Q: What does PBE+D3(BJ) give for HfSnS4 in C2/m?
A: The volume is 22.3 Å³/atom.

Task: estimate the PBEsol result for In substituting for Si (next to 1 Co and 3 Ni) in Co2NiSi6 in P-3m1 (4.17% In).
Answer: a 3.781 Å, c lattice constant 9.354 Å, mean dopant–neighbour distance over the 4 closest atoms 2.460 Å and relative change in volume per atom 2.176 %

Task: estimate the r2SCAN result for Sb substituting for Si in Be2YNbSiGe in P3m1 (25% Sb).
Answer: density of states within about 0.4 eV of the Fermi energy 0.265 states/eV per atom

Q: What does SevenNet-0 (machine-learned potential) give for PtNiGeSi in Pmn21?
A: The volume is 14.5 Å³/atom.

Q: What does PET-MAD-S 1.6+D3(BJ) (machine-learned potential) give for a sheet of W4Te5Se3?
A: The mixing enthalpy ΔH<sub>mix</sub> with respect to WTe<sub>2</sub> and WSe<sub>2</sub> in the same 2D structure is -7.467 meV/atom.

Q: What does PBE give for the (100) face of Hf<sub>5</sub>TiC<sub>6</sub> in C2/m (9.7 Å thick layer)?
A: The density of states within about 0.2 eV of the Fermi energy is 0.295 states/eV per atom.

Q: What does PET-OMat-S (machine-learned potential) give for ScGaN2 in P3m1?
A: The volume is 13.2 Å³/atom.

Task: estimate the r2SCAN result for the (110) face of MgTe in F-43m (11.5 Å thick layer).
Answer: ionization energy 6.08 eV

Q: What does PBEsol give for the (100) face of Cd<sub>4</sub>HgTe<sub>5</sub> in I-4 (20.5 Å thick layer)?
A: The EA is 4.50 eV.

Task: estimate the r2SCAN result for the (11-20) face of Ge<sub>3</sub>Sn in P3m1 (H-terminated 8.3 Å slab).
Answer: nucleus-to-nucleus film thickness excluding hydrogen atoms 6.419 Å and minimum interatomic distance excluding H atoms 2.452 Å

Task: estimate the PBE result for Sr<sub>4</sub>Ti<sub>2</sub>NbSnO<sub>12</sub> in I4/mmm (remark: doubtful).
Answer: density of states within about 0.4 eV of the Fermi energy 0.209 states/eV per atom and spin polarisation near the Fermi level 26.13 %

Q: What does WC give for the (10-10) face of NbMo<sub>2</sub> in P-3m1 (5.3 Å thick layer) (remark: doubtful: it includes the strain energy of another functional's geometry)?
A: The E<sub>surf</sub> is 2.73 J/m^2.

Task: estimate the PBEsol result for the (111) face of MnCo<sub>3</sub> in Pm-3m (7.9 Å thick layer) (remark: doubtful).
Answer: E<sub>surf</sub> 2.86 J/m^2

As measured, GaAlO3 (alloy, R-3c) has a band gap of 6.45 eV (film, XPS energy-loss onset).
Task: estimate the LDA result for the neutral point defect V<sub>O</sub> (site 2 of 6) in GaAlO<sub>3</sub> in P1 (30-atom supercell).
Answer: calculated maximum bandgap in the neighbourhood of the Fermi energy 1.879 eV and calculated ε(lowest unoccupied) − ε(highest occupied) 1.879 eV

Task: estimate the PBEsol result for Si<sub>5</sub>C<sub>3</sub>SnGe in Cm.
Answer: volume 14.8 Å³/atom

Q: What does PBEsol give for the (110) surface of θ-Al2O3 in C2/m (5.7 Å film)?
A: The ionization energy is 7.32 eV.

Q: What does LDA give for the (11-20) face of CdHgSTe in P3m1 (4.3 Å thick layer)?
A: The E<sub>surf</sub> is 0.24 J/m^2.

Experimentally, CdGa2S4 (I-4) has an electron mass of 0.19 m_e (single crystal, in the basal plane, 10 K, analysis of measured exciton spectra).
Task: estimate the LDA result for CdGa<sub>2</sub>S<sub>4</sub> in Ama2.
Answer: CBM effective mass 0.21 m₀

Task: estimate the optB88-vdW result for a neutral Pt-on-Se antisite (site 2 of 4) in Pt5S2Se8 in P-3m1 (45-atom cell, from the pure elements) (remark: doubtful: it includes the strain energy of another functional's geometry).
Answer: formation energy E<sub>f</sub> 0.65 eV

Task: estimate the HSE06 result for the (001) face of NiNbO<sub>4</sub> in P2/c (7.5 Å thick layer) (remark: doubtful: this k-mesh is coarse for a metal).
Answer: EA 6.52 eV

Task: estimate the PET-MAD-S 1.6 (machine-learned potential) result for the (001) face of Zr<sub>2</sub>Ag in I4/mmm (6.1 Å thick layer).
Answer: E<sub>surf</sub> 2.55 J/m^2

Task: estimate the r2SCAN+rVV10 result for the neutral point defect Ti<sub>Zr</sub> in ZrTiN in Pmn2<sub>1</sub> (24-atom supercell, referenced to the pure elements) (remark: doubtful: it includes the strain energy of another functional's geometry).
Answer: formation energy E<sub>f</sub> 0.03 eV

Task: estimate the PET-MAD-S 1.6 (machine-learned potential) result for GeAs in I4mm.
Answer: volume 20.4 Å³/atom

Task: estimate the TPSS result for the neutral point defect V<sub>Ge</sub> in tetragonal GeO<sub>2</sub> (24-atom supercell).
Answer: net spin magnetic moment per cell 3.981 Bohr magnetons and largest atomic spin magnetic moment 0.487 Bohr magnetons

Q: What does PBEsol give for SrCaSi<sub>4</sub> in P2/c?
A: The mixing enthalpy with respect to I41/amd SrSi<sub>2</sub> and I41/amd CaSi<sub>2</sub> is 5.407 meV/atom.

Q: What does HSE06@PBE give for the (100) surface of Ga2AlAs3 in Imm2 (4.0 Å film)?
A: The calculated bandgap is 2.45 eV.

Q: What does PBEsol give for the point defect Ru<sub>Co</sub> (site 2 of 3) in Co<sub>3</sub>Cu<sub>2</sub> in P-3m1 (16.7% Ru doping)?
A: The a is 2.521 Å, the c lattice constant is 20.22 Å, the mean dopant–neighbour distance over the 12 closest atoms is 2.517 Å and the relative change in volume per atom is 3.758 %.

Q: What does LDA give for Bi<sub>3</sub>SbSe<sub>3</sub>Te<sub>3</sub> in Cm (remark: doubtful: the gap is so narrow that the bands may be crossed or inverted)?
A: The calculated bandgap is 0.14 eV.

Task: estimate the LDA result for the (11-20) face of InGa<sub>2</sub>Al<sub>2</sub>As<sub>5</sub> in R3m (6.1 Å thick layer).
Answer: E<sub>surf</sub> 0.82 J/m^2

Q: What does r2SCAN give for the point defect Hf<sub>Sc</sub> in half-Heusler ScPtSb (1 out of 16)?
A: The a is 6.355 Å, the mean dopant–neighbour distance over the 4 closest atoms is 2.700 Å and the relative change in volume per atom is 0.119 %.

Task: estimate the rVV10 result for the (11-20) face of Cd<sub>2</sub>SSe in P3m1 (8.4 Å thick layer).
Answer: ionization energy 6.04 eV

Q: What does PBEsol give for a neutral Zn-on-V antisite in VZn3 in Pm-3m (32-atom cell)?
A: The density of states within about 0.4 eV of the Fermi energy is 0.498 states/eV per atom.